Formula & Symmetry & System & Functional & Remark & Result & measured \\
\hline
SnGe$_4$Si$_7$ & P3m1, No. 156 & - & LAK & - & computed largest energy gap near the Fermi level 0.254 eV; computed HOMO-LUMO gap 0.254 eV & - \\
ordered Mg$_{0.2}$Cd$_{0.8}$Te & R3m, No. 160 & bismuth at the tellurium position (Bi$_{\mathrm{Te}}$) (site 4 of 5), 1/20 substitution & HSE06 & doubtful & computed largest energy gap near the Fermi level 1.125 eV & - \\
NaNiAsO$_4$ & R$\bar{3}$, No. 148 & - & HISS & - & computed largest energy gap near the Fermi level 5.530 eV; computed HOMO-LUMO gap 5.530 eV; highest spin moment of any atom 1.774 Bohr magnetons & - \\
hexagonal tungstia & P6$_3$/mcm, No. 193 & nitrogen at the oxygen position (N$_{\mathrm{O}}$) (next to 1 W), 1/18 substitution & HSE06 & - & computed largest energy gap near the Fermi level 1.358 eV; computed HOMO-LUMO gap 1.358 eV; net spin magnetic moment per cell 1 Bohr magnetons; highest spin moment of any atom 0.545 Bohr magnetons & undoped WO3 (P21/c): band gap 2.6 eV \\
Cd$_2$SnSiAs$_4$ & I$\bar{4}$, No. 82 & - & HSE06 & - & computed largest energy gap near the Fermi level 0.842 eV; computed HOMO-LUMO gap 0.842 eV & - \\
KTaO3 & Pm-3m & Nb substituting for K, 1 in 8 & PBEsol & doubtful: the moment doesn't fit the electron count, so bands are partly filled on this k-mesh & computed largest energy gap near the Fermi level 1.432 eV; computed HOMO-LUMO gap 0.000 eV & undoped KTaO3 (perovskite, Pm-3m): band gap 3.5 eV (approximate) \\
YCd$_2$BiO$_6$ & R3, No. 146 & neutral cadmium monovacancy (V$_{\mathrm{Cd}}$) (site 1 of 2), calculated in a cell of 40 atoms & BLYP & - & computed largest energy gap near the Fermi level 1.272 eV; computed HOMO-LUMO gap 0.000 eV & - \\
MgBiO3 & R3 & - & HISS & - & computed largest energy gap near the Fermi level 2.453 eV; computed HOMO-LUMO gap 2.453 eV & - \\
KTlS$_3$ & Cc, No. 9 & - & DD-PBE0 & - & computed largest energy gap near the Fermi level 2.120 eV; computed HOMO-LUMO gap 2.120 eV & - \\
Zn$_3$S$_2$Se & Pm, No. 6 & lithium at the zinc position (Li$_{\mathrm{Zn}}$) (site 6 of 6), 1/12 substitution & HSE06 & - & computed largest energy gap near the Fermi level 2.910 eV; computed HOMO-LUMO gap 0.000 eV & - \\
NaLiPo & P4/nmm, No. 129 & neutral antisite sodium on the lithium sublattice (Na$_{\mathrm{Li}}$), calculated in a cell of 24 atoms & HSE06 & - & computed largest energy gap near the Fermi level 1.820 eV; computed HOMO-LUMO gap 1.820 eV & - \\
Zn$_2$PN$_3$ & Cmc2$_1$, No. 36 & antimony at the phosphorus position (Sb$_{\mathrm{P}}$), Sb doping level: 25% & r2SCANh & - & computed largest energy gap near the Fermi level 3.041 eV; computed HOMO-LUMO gap 3.041 eV & undoped Zn2PN3 (Cmc21): band gap 3.8 eV (powder, 295 K, diffuse reflectance) \\
BSF & Amm2, No. 38 & selenium at the sulfur position (Se$_{\mathrm{S}}$), 1/8 substitution & r2SCAN0 & - & computed largest energy gap near the Fermi level 4.463 eV; computed HOMO-LUMO gap 4.463 eV & - \\
In$_3$Ga$_3$Al$_2$N$_8$ & C222, No. 21 & boron at the aluminum position (B$_{\mathrm{Al}}$), B doping level: 25% & HSE06 & - & computed largest energy gap near the Fermi level 2.166 eV; computed HOMO-LUMO gap 2.166 eV & - \\
MgCdZn4Te6 & Pmm2 & neutral Te interstitial, 24-atom cell & r2SCAN & - & computed largest energy gap near the Fermi level 1.085 eV; computed HOMO-LUMO gap 1.085 eV & - \\
K$_2$BaMnV$_2$O$_8$ & P$\bar{3}$m1, No. 164 & neutral vanadium monovacancy (v$_{\mathrm{V}}$), calculated in a cell of 28 atoms & mBEEF & - & computed largest energy gap near the Fermi level 1.245 eV; computed HOMO-LUMO gap 0.000 eV & - \\
trilead tetraoxide & P4$_2$/mbc, No. 135 & arsenic at the lead position (As$_{\mathrm{Pb}}$) (6-fold site), 1/12 substitution & r2SCAN & - & computed largest energy gap near the Fermi level 0.806 eV; computed HOMO-LUMO gap 0.000 eV & undoped Pb3O4 (red lead, P42/mbc): band gap 2.25 eV \\
Sr$_3$SeF$_3$ & R$\bar{3}$, No. 148 & oxygen at the fluorine position (O$_{\mathrm{F}}$), 1/12 substitution & r2SCAN+D3(BJ) & - & computed largest energy gap near the Fermi level 1.509 eV; computed HOMO-LUMO gap 0.000 eV & - \\
Cd$_7$S$_4$Se$_3$ & R3, No. 146 & zinc at the cadmium position (Zn$_{\mathrm{Cd}}$) (site 3 of 3), 1/14 substitution & r2SCAN & - & computed largest energy gap near the Fermi level 0.671 eV; computed HOMO-LUMO gap 0.671 eV & - \\
Cu$_2$Ga$_2$STe$_3$ & C2, No. 5 & silver at the copper position (Ag$_{\mathrm{Cu}}$), 1/8 substitution & RS-DDH & - & computed largest energy gap near the Fermi level 1.131 eV; computed HOMO-LUMO gap 1.131 eV & - \\
Ag$_3$TaSe$_2$Te$_2$ & Cmm2, No. 35 & neutral antisite selenium on the silver sublattice (Se$_{\mathrm{Ag}}$) (site 1 of 2), calculated in a cell of 32 atoms & Hartree-Fock & doubtful & computed largest energy gap near the Fermi level 5.217 eV & - \\
Ni$_2$Mo$_3$O$_8$ & P6$_3$mc, No. 186 & neutral molybdenum monovacancy (V$_{\mathrm{Mo}}$), calculated in a cell of 26 atoms & PBEsol0 & - & computed largest energy gap near the Fermi level 2.411 eV; computed HOMO-LUMO gap 2.411 eV; net spin magnetic moment per cell 8 Bohr magnetons; highest spin moment of any atom 1.738 Bohr magnetons & undoped Ni2Mo3O8 (polar hexagonal A2Mo3O8 (kamiokite type), P63mc): band gap 1.7 eV (single crystal, optical transmittance) \\
LiCuGa$_2$Se$_4$ & I$\bar{4}$2m, No. 121 & silicon at the gallium position (Si$_{\mathrm{Ga}}$), 1/10 substitution & HSE06 & - & computed largest energy gap near the Fermi level 1.424 eV; computed HOMO-LUMO gap 0.000 eV & - \\
KAu$_2$PSe$_4$ & I222, No. 23 & germanium at the phosphorus position (Ge$_{\mathrm{P}}$), 1/4 substitution & HSE06 & - & computed largest energy gap near the Fermi level 1.236 eV; computed HOMO-LUMO gap 0.000 eV & - \\